Calculated properties

When In2PAs in P3m1 (-2.4% biaxial strain in the (0001) plane) is calculated with PBEsol (remark: without LO-TO splitting), the ω_max(Γ) is 330 cm^-1.

When In4AlPSb4 in R3m is calculated with r2SCAN (remark: without LO-TO splitting), the ω_max(Γ) is 316 cm^-1.

We ran r2SCAN+D3(BJ)-ATM on K2LiAlH6 in Fm-3m (+1.6% biaxial strain in the (001) plane, other dimensions held) (remark: without LO-TO splitting) and found that its ω_max(Γ) is 1512 cm^-1.

When ZnCdGa4O8 in C2/m (+2.4% shear strain between [001] and [010]) is calculated with PBEsol (remark: without LO-TO splitting), the ω_max(Γ) is 676 cm^-1.

We ran PET-OMat-S (machine-learned potential) on Sc3Ru2Pt in Cmmm (remark: without LO-TO splitting) and found that its ω_max(Γ) is 266 cm^-1.

We ran PET-MAD-S 1.6 (machine-learned potential) on L12 TiRh3 (-3% uniaxial strain along [111]) (remark: without LO-TO splitting) and found that its ω_max(Γ) is 249 cm^-1.

When CaNbP2 in R-3m is calculated with PBEsol (remark: without LO-TO splitting), the ω_max(Γ) is 375 cm^-1.

When BaPd2Ge in R-3m is calculated with PBEsol (remark: without LO-TO splitting), the ω_max(Γ) is 205 cm^-1.

We ran r2SCAN on InS in Pnnm (remark: without LO-TO splitting) and found that its ω_max(Γ) is 338 cm^-1. As measured, InS (Pnnm) has a highest zone-centre phonon of 317.6 cm⁻¹ (single crystal, 300 K, Raman scattering).

We ran PET-OMat-S (machine-learned potential) on TiSnS4 in I-4 (remark: without LO-TO splitting) and found that its ω_max(Γ) is 402 cm^-1.

We ran PET-OMAD-S (machine-learned potential) on Hf4CN3 in Pmmm (remark: without LO-TO splitting) and found that its ω_max(Γ) is 629 cm^-1.

We ran PBEsol on HfThBr8 in I-4m2 (remark: without LO-TO splitting) and found that its ω_max(Γ) is 216 cm^-1.